Calculated properties

SnSi2O6 [C2] by HSE06@PBE -> calculated band gap Eg 5.06 eV
ordered Al0.75In0.25P0.5Sb0.5 [Cm] by HSEsol -> calculated band gap Eg 1.48 eV
KLiTaNbO6 [R3] by HSE06@PBE -> calculated band gap Eg 4.59 eV
IrRu3Se8 [R-3] by DFT-PBEsol -> calculated band gap Eg 0.00 eV
laurionite-type HPbOBr, (100) surface, 7.3 Å film by LAK -> calculated band gap Eg 3.37 eV
BiSbI6, 2D sheet by hybrid DFT (HSE06) -> calculated band gap Eg 2.92 eV
AgO4I [I-42m], (100) surface, 13.0 Å film by DFT (r2SCAN) -> calculated band gap Eg 0.39 eV; vs experiment: bulk AgO4I (I41/a): band gap = 1.69 eV (direct)
WSSe [R3m], 2D sheet, 2 layers by HSE06@PBE -> calculated band gap Eg 1.56 eV; vs experiment: WSSe (R3m): optical gap = 1.84 eV (film, 1 layer, photoluminescence band centre)
η-AuSn4 [Ccce], (001) surface, 6.5 Å film by DFT (r2SCAN) -> calculated band gap Eg 0.00 eV
β-HgS [F-43m], (110) surface, 4.2 Å film by hybrid DFT (HSE06) -> calculated band gap Eg 2.11 eV; vs experiment: HgS (F-43m): optical gap = 0.54 eV (film, absorption edge from transmission and reflection)
monoclinic Ga2O3, (100) surface, 12.1 Å film by HSE06@PBE -> calculated band gap Eg 3.65 eV; vs experiment: bulk Ga2O3 (β, C2/m): optical gap = 4.7 eV (single crystal, (100) face, UV transmission)
Cd4HgTe5 [Imm2], (100) surface, 9.2 Å film by DFT-PBEsol -> calculated band gap Eg 1.21 eV; vs experiment: bulk Cd4HgTe5 (alloy, F-43m): band gap = 1.05 eV (300 K, optical transmission)
Ge5Si [Imm2], (010) surface, 18.2 Å film, hydrogen-capped by PBE0@PBE -> calculated band gap Eg 1.83 eV
AlN by hybrid DFT (HSE06) -> calculated band gap Eg 5.34 eV; vs experiment: band gap = 6.1 eV
Rb2LiRhCl6 [P-3m1], (10-10) surface, 11.9 Å film by DFT-PBEsol -> calculated band gap Eg 1.68 eV
ScTaRu2 [Fm-3m], (110) surface, 11.1 Å film by DFT-PBEsol -> calculated band gap Eg 0.00 eV
ordered Mo0.5W0.5O3 [P4mm] by HSE06@PBE -> calculated band gap Eg 1.79 eV
ordered Cs0.25Rb0.75AsO2 [Pm] by DFT-PBEsol -> calculated band gap Eg 3.74 eV
BiCu [P63/mmc], (11-20) surface, 8.8 Å film by DFT (r2SCAN) -> calculated band gap Eg 0.00 eV; vs experiment: bulk BiCu (NiAs type, P63/mmc): band gap = 0 eV (a metal, no gap)
hexagonal diamond Si [P63/mmc], (10-10) surface, 13.3 Å film, hydrogen-capped by revTPSS -> calculated band gap Eg 0.66 eV; vs experiment: bulk Si (4-layer polytype, P63/mmc): band gap = 1.2 eV (optical transmission)
Sc5N4P [I4/m], (001) surface, 9.5 Å film by DFT-PBE -> calculated band gap Eg 0.00 eV
Bi2Sb2STe2Se3 [Pm] by r2SCAN+D4 -> calculated band gap Eg 0.43 eV
ordered In0.25Ga0.75P0.25As0.5Sb0.25 [Pmm2] by DFT-PBEsol (remark: doubtful: the gap is so narrow that the bands may be crossed or inverted) -> calculated band gap Eg 0.11 eV
HfZrSiGeO8 [I-4m2] by MS2 -> calculated band gap Eg 4.99 eV